Calculated properties

## LiBC (space group P63/mmc)
HSE06@PBE results
calculated VBM–CBM gap: 1.63 eV

## CuAu-ordered In0.5Ga0.5P, -2% biaxial strain parallel to (001)
GW (G0W0@PBE) results
calculated VBM–CBM gap: 1.71 eV
measured: unstrained In0.5Ga0.5P (alloy, F-43m): band gap 1.9 eV (298 K, direct, disordered, lattice-matched to GaAs, spectroscopic ellipsometry)

## trigonal MgLi2O2 (space group P-3m1)
GW (G0W0@PBE) results
calculated VBM–CBM gap: 7.73 eV

## trigonal BeZnS2 (space group P3m1), +1.5% biaxial strain parallel to (0001)
PBEsol results
calculated VBM–CBM gap: 3.07 eV

## tetragonal K2HBr (space group P4/mmm)
rSCAN results
calculated VBM–CBM gap: 3.71 eV

## trigonal cadmium metaarsenate (CdAs2O6) (space group P-31m), +2.25% uniaxial deformation along [0001], cell otherwise fixed
LDA results
calculated VBM–CBM gap: 1.93 eV

## 2H-SiC (space group P63mc), +3% biaxial strain in the (0001) plane
GW (G0W0@PBE) results
calculated VBM–CBM gap: 3.20 eV
measured: unstrained SiC (2H, P63mc): band gap 3.2 eV

## Al3GaP4 (space group P-43m)
GW (G0W0@PBE) results
calculated VBM–CBM gap: 2.20 eV

## monoclinic ordered W0.25Mo0.75 (space group P2/m)
r2SCAN results
calculated VBM–CBM gap: 0.00 eV

## tetragonal Mg2ZnO3 (space group I4/mmm), +2.25% (001) biaxial strain, out-of-plane dimension fixed
HSE06@PBE results
calculated VBM–CBM gap: 4.09 eV

## rutile tin(IV) oxide, at 3 gigapascals
PBE0@PBE results
calculated VBM–CBM gap: 3.61 eV
measured: SnO2 (P42/mnm) at ambient pressure: band gap 3.5 eV (approximate)

## cubic ruthenium diselenide
PBE0@PBE results
calculated VBM–CBM gap: 1.60 eV
measured: band gap 0.9 eV

## B1 hafnium(IV) carbide, at 4 gigapascals
r2SCAN results
calculated VBM–CBM gap: 0.00 eV

## cubic LiIrGa2 (space group Fm-3m), at 6 gigapascals
r2SCAN results
calculated VBM–CBM gap: 0.00 eV
measured: LiIrGa2 (Fm-3m) at ambient pressure: band gap 0 eV (a metal, no gap)

## zinc monoselenide (ZnSe), +1% biaxial strain parallel to (111)
PBEsol results
calculated VBM–CBM gap: 1.12 eV
measured: unstrained ZnSe (zincblende, F-43m): band gap 2.7 eV (298 K)

## ScTaO4 (space group I-4m2)
r2SCAN results
calculated VBM–CBM gap: 3.23 eV

## monoclinic Cu3In2GaO6 (space group C2/m)
WC results
calculated VBM–CBM gap: 0.38 eV

## rhombohedral potassium lanthanum sulfide (KLaS2) (space group R-3m), +4.5% biaxial strain parallel to (0001)
r2SCAN results
calculated VBM–CBM gap: 3.12 eV
measured: KLaS2 (R-3m): band gap 3.82 eV (doped, band edge in photoluminescence excitation)

## trigonal GaAlBAs3 (space group P3m1), +1% biaxial strain parallel to (11-20)
HSE03 results
calculated VBM–CBM gap: 0.69 eV

## common salt (NaCl), +1.6% strain applied along the [110] axis
PBEsol results
calculated VBM–CBM gap: 4.95 eV
measured: unstrained NaCl (Fm-3m): band gap 8.5 eV

## cubic dimagnesium iron hexahydride (Mg2FeH6) (space group Fm-3m)
WC results
calculated VBM–CBM gap: 1.85 eV

## NaTl-type LiZn (space group Fd-3m), +1.8% [001]/[110] shear strain
PBEsol results
calculated VBM–CBM gap: 0.00 eV

## w-boron nitride (space group P63mc)
WC results
calculated VBM–CBM gap: 5.14 eV
measured: BN (h-BN, P63/mmc): band gap 6.1 eV

## ScAgSe2 (space group P-3m1), +1.5% biaxial strain in the (0001) plane, other dimensions held
GLLB-SC results
calculated VBM–CBM gap: 1.71 eV

## rock salt baria (space group Fm-3m)
PBEsol results
calculated VBM–CBM gap: 1.83 eV
measured: band gap 3.98 eV (NaCl structure, 2 K, direct, at X)

## rhombohedral Ag2In (space group R-3m)
revPBE results
calculated VBM–CBM gap: 0.00 eV

## macedonite (lead(II) titanate), -1.6% biaxial strain parallel to (001)
GW (G0W0@PBE) results
calculated VBM–CBM gap: 3.59 eV

## trigonal Mo2ZrCN2 (space group P3m1), constrained to the Hf2ZrCN2 lattice
r2SCAN+SOC results
calculated VBM–CBM gap: 0.00 eV

## orthorhombic LiC (space group Immm), +0.8% biaxial strain parallel to (001)
PBE0 results
calculated VBM–CBM gap: 5.38 eV

## Al3Pt (space group Pm-3n)
PBEsol results
calculated VBM–CBM gap: 0.00 eV

## zinc-blende CdSe (space group F-43m)
r2SCANh results
calculated VBM–CBM gap: 1.64 eV
measured: band gap 1.7 eV (zincblende, 300 K)

## rutile magnesium difluoride (space group P42/mnm)
HSE06@PBE results
calculated VBM–CBM gap: 9.34 eV
measured: optical gap 11.8 eV (single crystal)